{"compound": "TiP-type ZrAs", "space_group": "P63/mmc", "system": "+5.4% shear strain between [11-20] and [0001]", "method": "HSE12", "calculated band gap [eV]": 0.0, "experimental value": "unstrained ZrAs (P63/mmc): band gap = 0 eV (metallic, no gap)"}
{"compound": "monoclinic Sn5SiAs6", "space_group": "Cm", "method": "PET-MAD-S 1.6+D3(BJ) (machine-learned potential)", "Voigt–Reuss–Hill shear modulus [GPa]": 20.89, "Hill Young's modulus EH [GPa]": 51.19, "isotropic Poisson ratio (VRH)": 0.225}
{"compound": "trigonal YSc4InN6", "space_group": "P-3m1", "method": "LDA", "lowest Γ-point phonon frequency excluding acoustic modes (imaginary reported as negative) [cm^-1]": 85.11}
{"compound": "B2 NiMn", "space_group": "Pm-3m", "system": "+1.5% uniaxial strain along [001]", "method": "MEAM (force field)", "strain energy per atom [meV atom⁻¹]": -1.209, "applied uniaxial stress (σ > 0 for tension) [GPa]": -2.390}
{"compound": "tetragonal La4Zr4BiPb3", "space_group": "I4mm", "method": "r2SCAN", "D_calc [g/cc]": 8.095, "average nearest-neighbor distance [angstrom]": 3.200, "lattice constant a [angstrom]": 6.407, "length of lattice vector c [angstrom]": 17.50, "mean interatomic distance between bismuth and its 9 nearest neighbouring atoms [angstrom]": 3.275, "mean interatomic distance between lead and its 9 nearest neighbouring atoms [angstrom]": 3.262}
{"compound": "orthorhombic Ca2MgO3", "space_group": "Immm", "system": "1.5 GPa", "method": "r²SCAN+D4", "remark": "without LO-TO splitting", "maximum zone-center phonon frequency (no LO-TO splitting) [cm^-1]": 490}
{"compound": "rhombohedral GeHfO3", "space_group": "R3m", "method": "PBEsol", "remark": "without LO-TO splitting", "maximum zone-center phonon frequency (no LO-TO splitting) [cm^-1]": 655}
{"compound": "cubic MnGa", "space_group": "P213", "method": "r2SCAN", "average DOS within approximately ±0.2 eV of the Fermi level [states/eV per atom]": 0.555, "spin polarization around the Fermi energy [%]": -69.25, "maximum local spin moment [Bohr magnetons]": 3.397}
{"compound": "tetragonal MgScNO", "space_group": "P4/mmm", "method": "r2SCAN", "lattice constant a [angstrom]": 3.115, "length of lattice vector c [angstrom]": 4.370, "D_calc [g/cc]": 3.886, "average nearest-neighbor distance [angstrom]": 2.185}
{"compound": "tetragonal ordered ZnSn0.5Si0.5As2", "space_group": "I-42m", "system": "1.5 GPa", "method": "HISS", "calculated band gap [eV]": 1.2}
{"compound": "Ba2PbSrO4", "space_group": "P4/mmm", "method": "SevenNet-l3i5 (machine-learned potential)", "θD from elastic constants [K]": 297.9}
{"compound": "gamma′-TiNi3", "method": "MS1", "average DOS within approximately ±0.2 eV of the Fermi level [states/eV per atom]": 0.294, "Fermi-surface average of vF [10⁵ m/s]": 2.410}